| Formula | Symmetry | Case | Functional | Remark | Result | expt. |
|---|---|---|---|---|---|---|
| gamma2-Al8Mn5 | R3m | Na_Mn (next to 3 Al and 9 Mn), 1 in 10 | PBEsol | - | density of states within about 0.4 eV of the Fermi level 0.671 states/eV per atom; spin polarisation near the Fermi level -18.42 %; largest spin moment on one atom 2.528 μB | - |
| MoCuO4-III | - | - | PET-OMat-S (machine-learned potential) | not the ground state | volume 11.8 Å³/atom | volume = 11.13 Å³/atom (diffraction) |
| orthorhombic Pt3Mo (110) surface | Pmmm | 6.8 Å film | r2SCAN | - | work function 5.38 eV | - |
| cubic AlFe2Mo (110) surface | Fm-3m | 6.1 Å film | r2SCAN | not the ground state; doubtful | density of states within about 0.2 eV of the Fermi level 1.041 states/eV per atom; spin polarisation near the Fermi level -23.81 %; largest spin moment on one atom 2.023 μB | - |
| cubic AgNiMg2 (110) surface | Fm-3m | 8.9 Å film | r2SCAN | - | work function 4.01 eV | - |
| rhombohedral Pt3Rh (10-10) surface | R-3m | 7.9 Å film | r2SCAN | - | work function 5.45 eV | - |
| tetragonal AlFe2 | I4/mmm | - | r2SCAN | - | magnetic moment 1.64 μB/atom | - |
| monoclinic VTi2WC4 | C2/m | - | PBEsol | - | bulk modulus 313 GPa | - |
| K3NaO2 | P-3m1 | - | B3PW91 | - | volume 29.9 Å³/atom | - |
| LaNiO2 | P4/mmm | Ce substituting for La, 1 in 8 | PBEsol | - | lattice constant a 3.879 Å; lattice constant c 3.336 Å; mean distance from the doped site to its 8 nearest neighbours 2.505 Å; change in volume per atom -0.762 % | - |
| Zr2WVC4 | R3m | (11-20) surface, 6.3 Å film | PET-OMAD-S (machine-learned potential) | - | surface energy 3.06 J/m2 | - |
| orthorhombic La2Sb (010) surface | Pnma | 10.1 Å film | r2SCAN | - | work function 2.99 eV | - |
| rhombohedral AlGa3Ni3Pd | R3 | neutral v_Al, 32-atom cell | PBEsol | - | density of states within about 0.4 eV of the Fermi level 0.472 states/eV per atom | - |
| MgZn4S3Te2 | R3m | (11-20) surface, 8.0 Å film | OFR2 | - | electron affinity 3.44 eV | - |
| monoclinic ZrHf5N4O6 | Cm | neutral v_Hf (site 4 of 5), 32-atom cell | r2SCAN | - | mean outward shift of the defect site's first shell of neighbours 0.140 Å; largest shift of a host atom 0.363 Å | - |
| orthorhombic Pd2ZrHfGe2 | Pmn2_1 | - | r2SCAN | - | density 10.25 g/cm³; mean distance to the nearest neighbour 2.611 Å; lattice constant a 3.946 Å; lattice constant b 6.681 Å; lattice constant c 7.715 Å; mean distance from Zr to its 15 nearest neighbours 3.099 Å | - |
| Hf2SSe3 | Pmn21 | sheet, 3 layers | HSE06+D3 | - | cleavage energy 0.24 J/m2 | - |
| Ni2Fe7 | - | film with its surfaces parallel to the (0001) planes, about 7 Å thick ({111} on the underlying cubic axes), with Mn for the outermost Fe | HISS | - | density of states within about 0.2 eV of the Fermi level 0.224 states/eV per atom; spin polarisation near the Fermi level 9.52 %; largest spin moment on one atom 4.452 μB | - |
| monoclinic Sn2Hg2Ag3CuTe8 | C2 | - | PET-MAD-S 1.6 (machine-learned potential) | - | volume 33.1 Å³/atom | - |
| tetragonal Ga2CoMn | I4/mmm | Sn_Ga, 1 in 16 | PBEsol | - | substitution energy 0.98 eV | - |
| tetragonal NpCl4 (110) surface | I4_1/amd | 8.7 Å film | SevenNet-0 (machine-learned potential) | - | surface energy 0.06 J/m2 | - |
| LuYO4 | Cm | (010) surface, 7.3 Å film | TM | doubtful: it includes the strain energy of another functional's geometry | surface energy 1.58 J/m2 | - |
| wurtzite GaP | - | - | BLYP | - | theoretical widest gap near the Fermi level 1.393 eV; theoretical gap between filled and empty levels 1.393 eV | GaP (P63mc): band gap = 2.19 eV (nanostructure, film, 10 K, photoluminescence excitation) |
| rhombohedral CdSe | R3m | neutral v_Se (site 1 of 3), 24-atom cell, Se-rich | BLYP+D3(BJ) | doubtful: it includes the strain energy of another functional's geometry | formation energy 2.70 eV | - |